Cs₄Ag₃F₈ in I4/mmm
functional: PBE
density: 4.43 g/cm³
energy above competing phases: 10 meV/atom
cohesive energy: 3.26 eV/atom

Li₂SiO₃ (lithium metasilicate) in Cmc2₁
functional: r2SCANh
net magnetic moment: 0.00 μB per atom

cryolite-type Na₃ScCl₆
functional: r2SCAN
density: 2.31 g/cm³
energy above competing phases: -2 meV/atom
cohesive energy: 3.75 eV/atom

CaPd2H2 in P-3m1
functional: r2SCAN
density: 6.77 g/cm³
energy above competing phases: 309 meV/atom
cohesive energy: 3.25 eV/atom
states at Fermi level: 0.20 per eV per atom

Mn₃Si (trimanganese silicide) in Pm3̄n, without spin polarization
functional: PBE
volume: 10.9 Å³ per atom
measured: Mn3Si (Fm-3m): volume = 11.67 Å³/atom (diffraction)

Li₇PaO₆ in R3
functional: r2SCAN+rVV10
density: 4.35 g/cm³
cohesive energy: 5.03 eV/atom

LuScIr2 in Fm-3m
functional: PBE
shear modulus: 56 GPa
Young's modulus: 150 GPa

Y(BH₄)Br₂ in I222, gap: G0W0, wavelength: 589, thickness: 500
functional: r2SCAN+rVV10 with independent particles and G0W0's gap, where absorption reaches 1 per μm
remark: by direct transitions alone, 0.62 eV above the indirect gap
photon energy at which absorption reaches 1 per μm: 6.43 eV

LaMnPt in Pnma
functional: PBEsol
density: 10.30 g/cm³
states at Fermi level: 0.87 per eV per atom

Na₃Ni₄O₈ in C2/m
functional: r2SCAN+U
computed band gap: 0.39 eV

Ba2AlUO6 in Fm-3m
functional: r2SCAN+U
volume: 14.0 Å³ per atom

Dy₂S₃ (dysprosium(III) sulfide) in R3̄c
functional: r2SCAN+rVV10
remark: 4f moments left out
net magnetic moment: 0.00 μB per atom

Ba₂ZnO₂I₂ in C2/m
functional: r2SCAN
density: 5.29 g/cm³
cohesive energy: 4.18 eV/atom

Sr2CrO3 in Immm, start: r²SCAN
functional: DFT (r2SCAN)
band gap of the r2SCAN run from which G0W0 starts: 1.13 eV

UAu₂Zn₂ in I4/mmm
functional: PBE
largest atomic moment: 2.42 μB
magnetisation: 0.00 T
size of the spin polarisation at Fermi level: 0.0 %
lead of parallel spins over the best other order: -4 meV per magnetic atom

Al₄CO₄ (aluminum tetraoxycarbide) in Cmc2₁
functional: HSE06
computed least direct gap: 5.31 eV

YAuO₂(SeO₄) in C2/m
functional: HSE06
computed band gap: 3.32 eV

ordered Cs₀.₅Li₀.₅LuSe₂ in R3̄m
functional: PBEsol, on the structure from r2SCAN+rVV10
electronic permittivity in PBEsol: 6.5

hexagonal tantalum disilicide
functional: r2SCAN
computed band gap: 0.00 eV
measured: band gap = 0 eV (a metal, no gap)

CaHgF₄ in I4₁/amd
functional: r2SCAN+rVV10
bulk modulus: 101 GPa

NaTlO₂ in R3̄m
functional: PBE
computed band gap: 0.62 eV

Ho₃Ag₄Sb₄ in P4̄3m
functional: r2SCAN
remark: 4f moments left out
net magnetic moment: 0.00 μB per atom

Ba₂ZrReO₆ in P4/mmm
functional: r2SCAN
density: 7.67 g/cm³
energy above competing phases: 23 meV/atom
cohesive energy: 6.38 eV/atom

Tl₂Fe₃S₄ in Ibam
functional: r2SCAN
volume: 21.7 Å³ per atom
measured: volume = 21.13 Å³/atom (diffraction)

Cs₂LiVO₄ in Cmc2₁
functional: PBE
computed least direct gap: 3.99 eV

Ac₂CoScO₆ in R3̄, without spin polarization
functional: r2SCAN+U
computed band gap: 3.16 eV

Ta2ON2 in Pnma
functional: r2SCAN
density: 13.48 g/cm³
energy above competing phases: 66 meV/atom
cohesive energy: 7.45 eV/atom

NaMnIO₆ in R3̄
functional: r2SCAN
computed least direct gap: 2.53 eV

Sr₃EuO₄ in Cmmm
functional: r2SCAN
bulk modulus: 95 GPa

Ba₆Co₅NbO₁₇ in P1
functional: r2SCAN+U
computed band gap: 1.15 eV

MoSiO₄ in I4₁/amd, without spin polarization
functional: r2SCAN
volume: 10.3 Å³ per atom

CoCl₂ (cobalt chloride) in I4̄2d
functional: r2SCAN+rVV10
largest atomic moment: 2.44 μB
magnetisation: 0.00 T
lead of parallel spins over the best other order: -33 meV per magnetic atom
measured: CoCl2 (rhombohedral, R-3m): ordered moment = 3 μB (for Co, neutron diffraction)